Calculated properties

## LaPtAuAl2 (P4/nmm)
DFT (PBEsol) results
volume: 19.8 Å³/atom

## monoclinic Fe3Ir8 (No. 12)
PET-OMat-S (machine-learned potential) results
volume: 13.5 Å³/atom

## Cu3AsS4 (P-43m)
PET-MAD-S 1.6 (machine-learned potential) results
volume: 18.2 Å³/atom
measured: Cu3AsS4 (Pmn21): volume 18.27 Å³/atom (diffraction)

## orthorhombic SrAgZn2In (No. 44)
SevenNet-0 (machine-learned potential) results
volume: 23.6 Å³/atom